Calculated properties

Formula  Symmetry  Case  measured  Method  Remark  Result
VNi2B12  C2/c, monoclinic  -  -  DFT-PBE  -  formation energy from the elements 0.1 eV per atom
SnSiC2  P-4m2, tetragonal  -  -  DFT-PBE  without LO-TO splitting  ω_max(Γ) 679 1/cm
ZnCd2F2Br4  Pmmm, orthorhombic  -  -  PBEsol+U  -  mean atomic volume 28 Å^3/atom
WMoS4  R3m  +1.5% biaxial strain in the (0001) plane  Mo0.5W0.5S2 (R3m): band gap 2.2 eV (nanostructure, 1 layer, 295 K, scanning tunnelling spectroscopy)  GFN1-xTB (tight binding)  doubtful: it relaxed to a cell whose proportions differ from the given one's by over 8%  calculated energy gap 0.7 eV
Al6PAs2Sb3  P3m1, trigonal  +1.5% (0001) biaxial strain  -  DFT-PBEsol  -  lowest q = 0 optical phonon frequency ν_opt (minus sign if imaginary) 35.94 1/cm
ZrSi5N8  Pm, monoclinic  -  -  GFN1-xTB (tight binding)  without LO-TO splitting  ω_max(Γ) 948 1/cm
ScAlO3 (scandium aluminate)  R3c, rhombohedral  under 5 GPa pressure  ScAlO3 (Pnma) at ambient pressure: volume 9.30 Å³/atom (293 K, diffraction)  DFT-PBEsol  -  mean atomic volume 10 Å^3/atom
LaCuOSe (lanthanum copper oxyselenide)  P4/nmm, tetragonal  -  band gap 2.82 eV (tetragonal, direct)  PBE+D3(BJ)  -  calculated energy gap 1.7 eV
HfAlTaN3  P3m1, trigonal  -  -  PET-OMat-S (machine-learned potential)  -  lowest q = 0 optical phonon frequency ν_opt (minus sign if imaginary) 115.1 1/cm
FeSi-type OsSi  P213  -  -  DFT-r2SCAN  -  Voigt–Reuss–Hill shear modulus 84.97 GPa; aggregate Young's modulus Y (VRH) 226.4 GPa; C11 264.8 GPa; C12 205.0 GPa; C44 165.2 GPa
GaP (gallium(III) phosphide)  P63/mmc, hexagonal  -  GaP (F-43m): volume 20.24 Å³/atom (diffraction)  MS2  -  mean atomic volume 17 Å^3/atom
Pb11Bi  Pmm2  -  -  SCAN  -  calculated energy gap 0.0 eV
alpha-quartz germania  -  +1.2% (0001) biaxial strain  unstrained GeO2 (P3221): volume 13.53 Å³/atom (diffraction)  PET-MAD-S 1.6+D3(BJ) (machine-learned potential)  -  mean atomic volume 14 Å^3/atom
SiSn  R-3m, rhombohedral  +1% (11-20) biaxial strain  -  GW (G₀W₀@PBE)  -  calculated minimum direct energy gap 0.823 eV
MgN2  I4/mmm  -  -  DFT (LDA)  -  lowest q = 0 optical phonon frequency ν_opt (minus sign if imaginary) 167.7 1/cm
SmSbTe  P4/nmm  +2.25% shear strain between [110] and [001]  -  DFT-HSE06  doubtful: the run may have ended in a false, metastable or unconverged electronic or spin state  magnetic moment 1.7 μB/atom
RuIr2Co  C2/m, monoclinic  +1.6% (001) biaxial strain  -  DFT-PBE  -  maximum first-shell Ir–neighbour separation r_max 2.732 Å; strain along the (001) plane normal -1.039 %
WMoP2I2  P-6m2, hexagonal  -  -  PET-OMat-S (machine-learned potential)  doubtful: it includes the strain energy of another functional's geometry  formation energy from the elements 0.4 eV per atom
NiPt3Si4  Pm, monoclinic  -  -  SevenNet-0 (machine-learned potential)  -  mean atomic volume 15 Å^3/atom
InGaAlSb3  P3m1, trigonal  -3.6% (0001) biaxial strain  -  DFT-PBEsol  -  cell parameter a 4.261 Å; lattice constant c 11.07 Å; D_calc 5.500 g/cm³; average nearest-neighbour interatomic distance 2.645 Å; distance from gallium to the closest atom in its first coordination shell 2.624 Å; maximum first-shell Ga–neighbour separation r_max 2.644 Å
Ga2PAs  Cm, monoclinic  -  -  DFT-PBEsol  -  cell parameter a 14.56 Å; b 3.912 Å; lattice constant c 9.353 Å; D_calc 4.771 g/cm³; average nearest-neighbour interatomic distance 2.379 Å; conventional unit-cell parameter β 105.9 deg
InSe (indium monoselenide)  I4/mcm, tetragonal  -  -  PET-OMAD-S (machine-learned potential)  -  mean atomic volume 26 Å^3/atom
Mg2Zn3O5  R3m, rhombohedral  -  -  MACE-MPA-0 (machine-learned potential)  -  mean atomic volume 12 Å^3/atom
Ga2AlAs3  Imm2  -  -  DFT-PBEsol  -  lowest q = 0 optical phonon frequency ν_opt (minus sign if imaginary) 74.01 1/cm
PbSrHfZrO6  F-43m, cubic  -  -  HSE06@PBE  -  calculated energy gap 4.6 eV
Sc2YAlO6  R3  -  -  DFT-PBEsol  doubtful  m_e* 3.21 m0
SrPbZr2O6  P4/mmm, tetragonal  -  -  DFT (LDA)  -  calculated minimum direct energy gap 3.052 eV
ZrMnNi2  Amm2, orthorhombic  -  -  PET-OMat-S (machine-learned potential)  -  formation energy from the elements -0.2 eV per atom
NiCu  P-6m2, hexagonal  -2% (0001) biaxial strain  -  MEAM (force field)  -  strain energy 11.20 meV atom⁻¹; mean in-plane stress (negative in compression) -8.380 GPa
HfZrO2  P321, trigonal  -  -  DFT-PBEsol  -  mean atomic volume 12 Å^3/atom
HgZnS2  Cm  +1.6% biaxial strain in the (001) plane, other dimensions held  -  DFT-PBE  -  m_e* 0.06 m0
HfTi3Si4  Pm, monoclinic  -  -  DFT-PBE  -  distance from silicon to the closest atom in its first coordination shell 2.412 Å; maximum first-shell Si–neighbour separation r_max 2.856 Å